Simulation summary

Formula & Symmetry & Case & Theory & Remark & Result & experiment \\
\hline
Sc3RhO & Cmcm & interstitial C & r²SCAN & - & E$_{bind}$ (single C interstitial) -0.13 eV; change in cell volume induced by one extra carbon atom 6.2 Å^3; Δμ$_{tot}$ of the cell upon incorporation of a single C atom 0.00 Bohr magnetons & - \\
Fe$_6$Ga$_2$Al(001) surface & Cm & slab: large & RPBE & - & H adsorption energy (RPBE) -0.23 eV; ΔE_CH$_3$* (RPBE) 1.00 eV; difference in adsorption energy (H minus CH$_3$) calculated with the RPBE functional -1.22 eV & - \\
Y$_2$Te$_5$O$_{13}$ & P$\bar{1}$ & - & HSE & - & theoretical direct gap E$_g$^dir 4.38 eV; theoretical density 5.34 g/cc; energy above the lowest-energy combination of other phases -10 meV atom⁻¹ & - \\
ScTiAs & P4/nmm & - & r²SCAN & - & V/N 17.9 A^3/atom & - \\
HgZn$_3$Se$_4$ & P$\bar{4}$3m & - & HSE06 with spin-orbit coupling where it matters, at 300 K & - & HSE06 hole DOS mass 1.10 m_0 & - \\
CrTi$_2$O$_5$ & Cmcm & - & r2SCAN+U & - & highest magnetic moment on any atom 2.93 Bohr magnetons; saturation magnetization 0.00 T; energy by which FM order is favored over the best competing order -4 meV per magnetic atom & - \\
Ti$_6$GaSi(20$\bar{2}$1) surface & P$\bar{6}$m2 & - & RPBE & on the Ti3Si side of (20−21), next to Ti & activation barrier E$_a$ for N$_2$(ads) dissociation calculated with the RPBE functional 0.19 eV; RPBE energy of N$_2$ fragments coadsorbed on neighboring sites -6.14 eV & - \\
I$_3$Br & P$\bar{1}$ & - & the study of doping limits (r2SCAN+rVV10, against HSE06's band edges) & - & p-type Fermi level limit above E$_v$ -0.26 eV & - \\
Li$_3$SrMnN$_3$ & R$\bar{3}$ & - & HSE & - & theoretical direct gap E$_g$^dir 2.67 eV & band gap 1.11 eV (powder, diffuse reflectance) \\
Lu$_6$Al$_2$C & P4/mmm & - & r2SCAN+rVV10 & - & magnetic moment per atom 0.00 μ_B/atom & - \\
InGaBi2 & I-42d & (110) surface & r2SCAN+rVV10 & - & E$_{vac}$ − E$_F$ 4.18 eV & - \\
AlSb$_{15}$Br$_{48}$(11$\bar{1}$) surface & Cm & - & r2SCAN+rVV10 & - & surface formation energy 0.17 J/m2 & - \\
K$_2$Pt(CN)$_4$ & Pccn & - & r2SCAN+rVV10 & - & compression modulus 19 GPa & - \\
scheelite ZrGeO$_4$ & - & - & G₀W₀@r2SCAN & - & theoretical G₀W₀ quasiparticle band gap 6.33 eV & - \\
Lu$_3$CuO$_6$ & P$\bar{1}$ & - & r2SCAN+U & - & magnetic moment per atom 0.00 μ_B/atom & - \\
scheelite-type ThGeO$_4$ & - & - & r²SCAN & - & compression modulus 189 GPa & bulk modulus 184 GPa (scheelite) \\
HgZnSn2As4 & I-4 & - & r2SCAN+rVV10 & - & modulus of rigidity (G) 30 GPa; Young's modulus (Y) 77 GPa & - \\
SrCa$_7$Ge$_{16}$O$_{40}$ & C2 & - & HSE & - & theoretical band gap 4.57 eV & - \\
CuZn2GaTe4 & I-42m & - & HSE & - & theoretical direct gap E$_g$^dir 1.77 eV & - \\
Cd2Ir2O7 & Fd-3m & - & r2SCAN+rVV10 & - & ΔH$_f$ -1.09 eV atom⁻¹ & - \\
rhombohedral perovskite LaCuO$_3$ & - & - & harmonic phonons (r2SCAN+U, with PBEsol+U's Born charges) & - & r2SCAN+U frequency of the lowest zone-center optical mode (imaginary reported as negative) 61 1/cm; r2SCAN+U maximum zone-center phonon frequency without the nonanalytic correction 604 1/cm; wavenumber of the softest cell-doubling mode from r²SCAN+U (negative when imaginary) 67 1/cm; largest imaginary phonon frequency (r2SCAN+U, reported as negative, 0 if none) 0 1/cm; highest lattice vibrational frequency from r2SCAN with a Hubbard U correction 613 1/cm; average phonon frequency (r2SCAN+U) 302 1/cm & - \\
RbTaSBr4 & C2 & - & G₀W₀@r2SCAN (with r2SCAN's spin-orbit coupling added) & - & theoretical direct QP gap (G₀W₀+SOC) 3.77 eV; theoretical offset of the smallest direct gap above the band gap in G0W0 with SOC 0.17 eV & - \\
Nb$_6$Cu$_7$(10$\bar{1}$1) surface & R$\bar{3}$m & - & r²SCAN & - & surface formation energy 2.25 J/m2 & - \\
Th$_5$AsSe$_4$ & Immm & - & GGA-PBEsol & - & compression modulus 112 GPa & - \\
Hf3MnFe8 & R3m & - & r²SCAN & - & V/N 14.0 A^3/atom & - \\
La4WSi5O18 & Pm & - & r²SCAN & - & ΔH$_f$ -3.16 eV atom⁻¹ & - \\
La5Bi4Se & Immm & (010) surface & r²SCAN & - & ΔE$_{ads}$ of undissociated NH$_3$ at the r²SCAN level -0.92 eV & - \\
FeSbSe & P2$_1$/c & temperature: 300, doping: 20 & scattering in proportion to the density of states in r2SCAN with spin-orbit coupling & - & Seebeck coefficient at 300 K and an electron concentration of 10²⁰ cm⁻³ with a scattering rate proportional to the density of states -308 uV/K; thermopower at p = 10²⁰ cm⁻³ and T = 300 K with a scattering rate proportional to the density of states 139 uV/K & - \\
Sn$_8$Ge$_{15}$ReO$_{48}$(010) surface & P1 & - & r²SCAN & - & surface formation energy 0.87 J/m2 & - \\
LaSn$_2$(131) surface & Cmmm & - & r²SCAN & - & E$_{vac}$ − E$_F$ 3.44 eV & - \\
LiSrAlF$_6$ & P$\bar{3}$1c & - & r2SCAN+rVV10 & - & theoretical density 3.48 g/cc; energy above the lowest-energy combination of other phases 7 meV atom⁻¹; crystal binding energy relative to isolated atoms 5.30 eV atom⁻¹ & density 3.45 g/cm³ (trigonal, 300 K) \\
ZnGeTeO$_6$ & P312 & - & HSE & - & magnetic moment per atom 0.00 μ_B/atom & - \\